ordered Ga₀.₂₅Al₀.₇₅As₀.₇₅Sb₀.₂₅ (#160) was studied in r2SCAN, where its unit-cell edge length a equals 8.207 angstrom and its length of lattice vector c equals 10.04 angstrom. HfTa₂Ge₆ (#21) was studied in PBEsol, where its unit-cell edge length a equals 4.982 angstrom, its unit cell dimension b equals 8.596 angstrom and its length of lattice vector c equals 6.826 angstrom. Within r2SCAN, a niobium dopant on a molybdenum site (Nb_{Mo}) (site 1 of 4) in TiMo₇ (#65) (doped with 14.3% niobium) is found to have a unit-cell edge length a of 6.341 angstrom, a unit cell dimension b of 8.915 angstrom, a length of lattice vector c of 4.497 angstrom, an average distance from the dopant site to its 8 nearest neighbors of 2.749 angstrom and a relative variation of the volume per atom of 1.579 %. ordered Cs₀.₅Rb₀.₅GeBr₃ (#6) was studied in PBEsol, where its unit-cell edge length a equals 6.158 angstrom, its unit cell dimension b equals 7.604 angstrom and its length of lattice vector c equals 7.957 angstrom. rock-salt ScS (#225) was studied in PBEsol, where its unit-cell edge length a equals 5.153 angstrom, its density equals 3.740 g/cc, its average nearest-neighbor distance equals 2.576 angstrom and its shortest interatomic contact equals 2.576 angstrom. As measured, it has a = 5.19 Å (NaCl type, 298 K) and a density of 3.59 g/cm³ (pycnometry). A silicon dopant on a phosphorus site (Si_{P}) in Al₂NP (#156) (doped with 11.1% silicon) was studied in PBEsol, where its unit-cell edge length a equals 3.434 angstrom, its length of lattice vector c equals 5.877 angstrom, its average distance from the dopant site to its 4 nearest neighbors equals 2.351 angstrom and its relative variation of the volume per atom equals -0.046 %. An arsenic dopant on a selenium site (As_{Se}) in HfSeTe (#156) (1 in every 9 substituted) was studied in PBE+D3(BJ), where its unit-cell edge length a equals 3.786 angstrom, its length of lattice vector c equals 6.365 angstrom, its average distance from the dopant site to its 3 nearest neighbors equals 2.617 angstrom and its relative variation of the volume per atom equals -0.448 %. Ni₂In₃ (#164) was studied in PBE, where its unit-cell edge length a equals 4.432 angstrom, its length of lattice vector c equals 5.371 angstrom, its density equals 8.395 g/cc, its average nearest-neighbor distance equals 2.661 angstrom and its shortest interatomic contact equals 2.659 angstrom. When Ni2In3 (P-3m1) is measured, a = 4.39 Å (experimental value quoted from a crystallographic compilation). Within r²SCAN+D3(BJ), WMo₂VS₈ (#25) is found to have a unit-cell edge length a of 3.170 angstrom, a unit cell dimension b of 12.14 angstrom and a length of lattice vector c of 5.499 angstrom. An indium dopant on a tungsten site (In_{W}) in WTaSeTe₃ (#156) (1 in every 4 substituted) was studied in rev-vdW-DF2, where its unit-cell edge length a equals 3.628 angstrom, its length of lattice vector c equals 13.59 angstrom, its average distance from the dopant site to its 6 nearest neighbors equals 2.860 angstrom and its relative variation of the volume per atom equals 3.599 %. fcc Ti was studied in PBE, where its unit-cell edge length a equals 4.104 angstrom. Experiment gives Ti (fcc, Fm-3m) a = 4.116 Å (film, nanostructure, nanocrystalline, ECR plasma sputtered on NaCl, X-ray and electron diffraction). Within PBEsol, CuInSSe (#156) is found to have a unit-cell edge length a of 3.993 angstrom, a length of lattice vector c of 6.545 angstrom, a density of 5.317 g/cc, an average nearest-neighbor distance of 2.377 angstrom and a mean interatomic distance between indium and its 4 nearest neighbouring atoms of 2.560 angstrom.